DFT results

r²SCAN run on Mg6Pt5Au (space group P2/m), neutral Au-on-Mg antisite (next to 2 Au, 4 Mg and 6 Pt), 24-atom cell finished: average displacement of first-nearest-neighbor atoms away from the defect site = 0.018 angstrom, greatest distance moved by any host atom = 0.089 angstrom
PET-OMat-S (machine-learned potential) run on NaLi3Au4Br8 (space group R-3m) finished: cell volume per atom = 30.0 Å^3/atom
HSE run on Zr3Mn2Au (space group P4/mmm), (110) surface, 6.7 Å film (remark: doubtful: it includes the strain energy of another functional's geometry) finished: specific surface energy = 0.83 J/m²
r²SCAN run on Cu2SiTe4 (space group I-42m), neutral missing Si atom, 35 atoms per supercell finished: average displacement of first-nearest-neighbor atoms away from the defect site = -0.542 angstrom, greatest distance moved by any host atom = 0.731 angstrom
SOGGA run on Ni3Fe (space group P4/nmm) finished: net spin moment = 1.10 μ_B/atom; vs measured: Ni3Fe (Pm-3m): saturation moment per atom = 1.183 μB (magnetic induction)
HSE run on LaTa2Fe3(110) surface (space group P4/mmm), 6.4 Å thick film (remark: doubtful: it includes the strain energy of another functional's geometry) finished: specific surface energy = 0.59 J/m²
r²SCAN run on Cr2ZrS4 (space group C2/m), (001) surface, 16.2 Å film finished: work function Φ = 4.45 eV
r2SCAN+SOC run on LaPdIn (space group P31m), neutral Pd vacancy (next to 6 In and 3 La), 27-atom cell, from the pure elements (remark: doubtful: it includes the strain energy of another functional's geometry) finished: ΔEf = 1.86 eV
GGA-PBEsol run on MoRu3Ni2(010) surface (space group Amm2), 5.3 Å thick film finished: specific surface energy = 3.17 J/m²
r²SCAN run on Ag3Cu2(110) surface (space group P4mm), 4.0 Å thick film (remark: doubtful) finished: mean density of states in a window of roughly ±0.2 eV centred on EF = 0.235 states/eV per atom
r²SCAN run on NiAgS4 (space group P2/c), neutral Ag vacancy, 24-atom cell finished: average displacement of first-nearest-neighbor atoms away from the defect site = -0.098 angstrom, greatest distance moved by any host atom = 0.408 angstrom
r²SCAN run on Nb3V2C2N3 (space group P3m1), neutral missing N atom (next to 3 Nb and 3 V), 40-site supercell, all Δμ = 0 relative to the elemental phases finished: ΔEf = 3.46 eV
r²SCAN run on Hf2TiMoN2 (space group Amm2), B substituting for N (next to 4 Hf, 1 Mo and 1 Ti), 1 in 8 finished: mean density of states in a window of roughly ±0.4 eV centred on EF = 0.501 states/eV per atom
GGA-PBEsol run on YbFeGe (space group C2/m), (010) surface, 4.1 Å film (remark: doubtful) finished: mean density of states in a window of roughly ±0.2 eV centred on EF = 2.192 states/eV per atom, spin polarisation near the Fermi level = -47.10 %, maximum spin magnetic moment on a single atom = 1.635 Bohr magnetons
BEEF-vdW run on Sn6S2SeTe3 (space group C2/m), (010) surface, 19.3 Å film finished: work function Φ = 4.32 eV
revTPSS run on Be17Ta2 (space group R-3m), neutral Ta vacancy, 38-atom cell, Be-rich (remark: doubtful: it includes the strain energy of another functional's geometry) finished: ΔEf = 2.09 eV
r2SCAN+SOC run on Ti2Ga3(110) surface (space group P4/m), 4.4 Å thick film (remark: doubtful: it includes the strain energy of another functional's geometry) finished: specific surface energy = 2.08 J/m²
HSEsol run on CsNa2H3 (space group Immm) finished: calculated min. direct gap = 4.154 eV, reciprocal of the direction-averaged inverse hole effective mass = 0.986 m₀
PBEsol+DMFT run on chromium monophosphide (CrP), (100) slab, thickness ≈ 9 Å finished: calculated electronic band gap = 0.00 eV
GGA-PBEsol run on ZrTiSn, (001) slab, approximately 8 Å thick, indexed in the unit cell of the ordered structure finished: mean density of states in a window of roughly ±0.2 eV centred on EF = 1.360 states/eV per atom, spin polarisation near the Fermi level = -12.34 %, maximum spin magnetic moment on a single atom = 0.266 Bohr magnetons
AM05 run on K4Ta3BiO12 (space group Im-3m), neutral interstitial Ne, 40 atoms per supercell finished: calculated largest eigenvalue gap in the neighborhood of the Fermi level = 0.774 eV, calculated occupied-unoccupied gap = 0.774 eV
r²SCAN run on CdHg3ZnSe5 (space group Imm2), neutral missing Hg atom (site 1 of 3), 30-site supercell, all Δμ = 0 relative to the elemental phases finished: ΔEf = 2.41 eV
HSE run on ordered Mg0.5Zn0.5O (space group P2/m), neutral interstitial F, 32-site supercell, all Δμ = 0 relative to the elemental phases (remark: doubtful: it includes the strain energy of another functional's geometry) finished: ΔEf = 3.15 eV
AM05 run on AuCrTe2(11-20) surface (space group R-3m), 5.9 Å thick film finished: net spin moment = 0.75 μ_B/atom